Calculated properties

formula; symmetry; system; method; remark; result; experimental value
beta-Ti; -; P = 2 GPa; r2SCAN; -; "density of states N(E) averaged over approximately EF ± 0.2 eV 2.164 states/eV per atom; average electron speed at the Fermi level 3.071 10⁵ m/s; ΔH relative to P6/mmm 155.3 meV/atom"; -
tetragonal EuPd2Si2; I4/mmm, No. 139; -; PBEsol; doubtful; "density of states N(E) averaged over approximately EF ± 0.2 eV 1.159 states/eV per atom; degree of spin polarisation around EF 47.95 %"; -
Cd3B2Pb3C2; P-6m2; -; PBE; -; formation energy 1.14 eV per atom; -
monoclinic In4Ga2As3Sb3; C2, No. 5; +2.4% [001] uniaxial strain, lateral dimensions fixed; PET-OMAD-S+D3(BJ) (machine-learned potential); -; "strain-induced change in total energy 3.656 meV/atom; longitudinal stress in uniaxial tension (+) or compression (−) 1.717 GPa"; -
WMoO6; Pmma; -; PBE; -; "lattice parameter a 7.540 angstrom; unit-cell parameter b 7.539 angstrom; cell parameter along the c axis 4.066 angstrom; density 5.399 g/cm3; mean NN distance 1.822 angstrom"; -
monoclinic Li4GeCS6; Cm, No. 8; -; PBE; -; incompressibility 25 GPa; -
orthorhombic Ta2O5; Pmm2, No. 25; -; HSE06; -; calculated minimum direct band gap 4.067 eV; Ta2O5 (Amm2): band gap = 4.0 eV (powder, diffuse reflectance)
trigonal CaZn2P2; P-3m1, No. 164; (10-10) in-plane biaxial strain of -1.5%; PBEsol; -; "strain-induced change in total energy 4.773 meV/atom; mean in-plane normal stress in the tension-positive convention -2.568 GPa"; -
rhombohedral Li3BiS3; R3c, No. 161; P = 15 GPa; PBEsol; -; "lattice parameter a 9.930 angstrom; cell parameter along the c axis 7.168 angstrom; density 5.306 g/cm3; mean NN distance 2.366 angstrom; minimum first-shell distance around S 2.329 angstrom; longest S bond length in the first coordination shell 2.588 angstrom"; -
TaNb4C5; R-3m; -; r2SCAN; -; density of states N(E) averaged over approximately EF ± 0.2 eV 0.371 states/eV per atom; -
orthorhombic AgCuAl4; Cmmm, No. 65; -; PET-OMat-S (machine-learned potential); -; incompressibility 78 GPa; -
monoclinic Ti4NbN5; C2/m, No. 12; -; GFN1-xTB (tight binding); -; lowest ω_opt(Γ) (< 0 if imaginary) 120.0 cm⁻¹; -
rhombohedral Zn3Ga2O6; R3m, No. 160; -; PBE; -; CBM effective mass 0.20 m₀; -
monoclinic Zn2SnGeN4; Pc, No. 7; +0.75% uniaxial deformation along [001]; LDA; doubtful: the differences between the cells may be largely numerical noise or rounding; CBM effective mass 0.10 m₀; -
In2GaAlSb4; P-42m; -; PBE; doubtful: the k-mesh, or the interpolation on it, may be too coarse; "polycrystalline longitudinal sound velocity 3.626 km/s; polycrystalline transverse sound velocity 1.933 km/s; Debye temperature (elastic) 199.9 K"; -
orthorhombic Co3Ni2Si10; Immm, No. 71; -; MS2; -; mean atomic volume 12.6 Å³/atom; -
Zr5CuSn3; P63/mcm; +3% uniaxial strain along [0001]; r2SCAN; -; "density of states N(E) averaged over approximately EF ± 0.4 eV 0.771 states/eV per atom; strain-induced change in total energy 10.37 meV/atom; longitudinal stress in uniaxial tension (+) or compression (−) 5.187 GPa"; -
rhombohedral TiNbAl2; R-3m, No. 166; -; PET-OMat-S (machine-learned potential); without LO-TO splitting; highest optical phonon frequency at Γ 317 cm⁻¹; -
Hf2TiVO8; P2; -; r2SCAN; -; largest local spin magnetic moment μ_spin 0.967 μ_B; -
SmLa; P4/mmm; -; PBEsol; -; "lattice parameter a 3.616 angstrom; cell parameter along the c axis 5.069 angstrom; density 7.247 g/cm3; mean NN distance 3.600 angstrom; min. NN distance for Sm 3.600 angstrom"; -
orthorhombic Y2V2AlSb; Amm2, No. 38; -; SevenNet-l3i5 (machine-learned potential); "not the ground state; without LO-TO splitting"; highest optical phonon frequency at Γ 324 cm⁻¹; -
monoclinic ordered Mg0.75Cd0.25O; Cm, No. 8; P = 4 GPa; PBEsol; -; "longest Cd bond length in the first coordination shell 2.254 angstrom; ΔV/V -2.946 %"; -
tetragonal In3PAs2; I-4m2, No. 119; -; r2SCAN; -; "polycrystalline transverse sound velocity 2.421 km/s; Debye temperature (elastic) 266.3 K"; -
orthorhombic MnCoPdNi; Pmmm, No. 47; (001) in-plane biaxial strain of -0.5%; PBEsol; -; "density of states N(E) averaged over approximately EF ± 0.2 eV 1.283 states/eV per atom; degree of spin polarisation around EF -5.73 %; largest local spin magnetic moment μ_spin 3.095 μ_B; strain-induced change in total energy 0.561 meV/atom; mean in-plane normal stress in the tension-positive convention -1.153 GPa"; -